Al3 As4 Ga3 P2 in P3m1, sheared by +3.38% between the [1-100] and [0001] axes; optB88-vdW; directionally averaged hole effective mass (harmonic mean) 0.210 m_e
As1 Cr2 in P4/nmm, (001)-plane biaxial strain: +2%; DFT-PBEsol (remark: doubtful); N(E) within ~0.4 eV of E_F 0.951 states/eV per atom; largest local magnetic moment (spin contribution) 1.839 μ_B; vs expt.: unstrained As1 Cr2 (Cu2Sb type, P4/nmm): ordered moment 0.4 μB (for Cr, M(I) site)
Mg2 O4 Ti1 in Fd-3m, same cell size and shape as Mg2SiO4; DFT-r2SCAN (remark: without LO-TO splitting); highest Γ-point phonon frequency 884 cm^-1; vs expt.: unstrained Mg2 O4 Ti1 (alloy, Fd-3m): highest zone-centre phonon 728 cm⁻¹ (Raman spectroscopy)
Mo1 Se3 Te1 W1 in P1, ε_[001] = +2%, uniaxial; r2SCAN+rVV10; average volume per atom 22 Å³/atom
Li1 Na5 Se6 in P-62m, at 3 GPa; DFT (LDA); average volume per atom 22 Å³/atom
In2SeS in P3m1, P3m1 order with 33% unlike pairs; PBE+D3(BJ); enthalpy of formation -0.5 eV per atom
Pb2 S1 Se1 in P4/nmm, Pmn2₁ symmetry before optimization; MACE-MPA-0 (machine-learned potential) (remark: doubtful: it includes the strain energy of another functional's geometry); energy per atom referenced to the P4/nmm structure 0.17 meV per atom
Al5 In1 N6 in C2/m; PET-OMat-S (machine-learned potential); average volume per atom 9 Å³/atom
C1 Mo1 W1 in Pnc2, ε_[100] = +3%, uniaxial; SCAN; N(E) within ~0.4 eV of E_F 0.494 states/eV per atom
Bi1 Ga1 In2 Sb2 in Imm2; DFT-HSE06 (remark: doubtful: the step to a band edge, which was taken from another method's bands, may not hold here); calculated bandgap energy 0.0 eV
K1 Lu1 S2 in R-3m, at 2 GPa; DFT-PBE; average volume per atom 24 Å³/atom; vs expt.: K1 Lu1 S2 (R-3m) at ambient pressure: volume 24.61 Å³/atom (301 K, diffraction)
Cu3 Hf1 Se4 Tl1 in P-43m; MACE-MPA-0 (machine-learned potential); enthalpy of formation -0.4 eV per atom
Ag1 Cr1 S2 in R3m, (0001)-plane biaxial strain: +2%; HSEsol; calculated bandgap energy 1.8 eV
BaPbZr2O6 in Amm2, +1.5% biaxial strain in the (001) plane; DFT-PBEsol; ΔE vs. the undeformed cell 5.491 meV per atom; average in-plane stress (tensile positive) 4.157 GPa
Al1 Ge1 La1 in I4_1md, ε_[110] = +1.5%, uniaxial; SCAN; calculated bandgap energy 0.0 eV; vs expt.: unstrained Al1 Ge1 La1 (body-centred tetragonal, LaPtSi type, I41md): band gap 0 eV (metallic, no gap)
Cd1 S1 Se2 Zn2 in P3m1, at 0.5 GPa; DFT-PBEsol; calculated E_g^dir 1.127 eV
In1 N3 Sc2 in Immm; MACE-MPA-0 (machine-learned potential) (remark: without LO-TO splitting); highest Γ-point phonon frequency 530 cm^-1
Ge1 O8 Si2 Zr1 in Pm; HSE06@PBE; calculated bandgap energy 3.5 eV
Ca1 Ge1 Li2 O4 in I-42m; PW91; electron band mass 0.48 m_e
N2 Ru1 Zr1 in R-3m; DFT-PBEsol; average volume per atom 10 Å³/atom
Nb3 Se8 V1 in P3m1; PBE+D3(BJ); N(E) within ~0.4 eV of E_F 0.650 states/eV per atom; spin polarisation near the Fermi level -8.52 %; largest local magnetic moment (spin contribution) 0.833 μ_B
O8 Ti3 Zr1 in C222, +3% biaxial (010) strain at constant perpendicular cell length; DFT-PBE; mean nearest-neighbor separation 2.009 Å; shortest Zr–neighbor distance in the first coordination shell 2.117 Å; longest Zr bond length in the first coordination shell 2.126 Å
C5 Si4 Ti1 in R3m, (11-20)-plane biaxial strain: -2.4%; MACE-MPA-0 (machine-learned potential); average volume per atom 11 Å³/atom
zinc-blende AlAs in F-43m, ε_[001] = +1.5%, uniaxial; DFT-PBE (remark: without LO-TO splitting); highest Γ-point phonon frequency 345 cm^-1; vs expt.: unstrained AlAs (zinc blende, F-43m): highest zone-centre phonon 363 cm⁻¹ (Raman)
B4 Rh5 in P6_3/mmc, ε_[11-20] = -1.5%, uniaxial; DFT-r2SCAN; lattice parameter a 3.316 Å; unit-cell edge length c 20.52 Å; volumetric mass density 9.566 g cm⁻³; mean nearest-neighbor separation 2.113 Å; shortest Rh–neighbor distance in the first coordination shell 2.060 Å; longest Rh bond length in the first coordination shell 2.310 Å; vs expt.: unstrained B4 Rh5 (hexagonal, P63/mmc): a = 3.306, c = 20.394 Å, density 9.6 g/cm³ (theoretical density)
NdC3O6H3 in R3m; DFT-HSE06; calculated bandgap energy 0.0 eV
YInTe2Cl2, sheet; DFT-PBEsol; electron band mass 0.78 m_e
FeB-type MnB in Pnma, AFM stacking of FM (010) layers; DFT-PBE; N(E) within ~0.2 eV of E_F 0.909 states/eV per atom; largest local magnetic moment (spin contribution) 1.281 μ_B
B2 C1 Ni2 Y1 in I4/mmm, ε_[001] = -3%, uniaxial; MACE-MPA-0 (machine-learned potential); average volume per atom 11 Å³/atom
GaY2N3 in P3m1; MACE-MPA-0 (machine-learned potential); elastic stiffness c44 48.28 GPa; ν_H 0.376; polycrystalline longitudinal elastic wave velocity v_l 5.149 km/s; polycrystalline shear wave velocity 2.293 km/s; elastic-constant Debye temperature T_D 303.9 K
MnBiGaTe4, sheet; DFT-PBE (remark: doubtful); workfunction 4.9 eV
Bi1 Ca4 O1 P1 in I4mm; DFT-PBE; B_0 48 GPa